| Formula | Space group | Theory | Calculated band-gap energy [eV] | measured |
|---|---|---|---|---|
| SbF3 | Cmcm | r2SCANh | 4.88 | SbF3 (Ama2): optical gap = 4.3 eV (UV-vis-NIR absorption edge) |